Computed values

Na2NiS2 in Ibam, double counting: following, kelvin: 600 by PBEsol+DMFT at 600 K, paramagnetic => paramagnetic DFT+DMFT gap 0.0 eV, DMFT quasiparticle mass enhancement m*/mb 1.7, electronic specific heat coefficient γ per formula unit from dynamical mean-field theory 21.8 mJ/(mol K²), maximum single-axis long-lived local moment of the paramagnetic phase from DMFT 0.5 μ_B, largest DMFT instantaneous local moment m_inst along the spin quantisation axis 1.14 μ_B
NdTaO4 (neodymium orthotantalate) in Cmc21 by r2SCAN+rVV10 => average volume per atom 13.2 Å3/atom [lab value: NdTaO4 (C2/c): volume = 13.06 Å³/atom (diffraction)]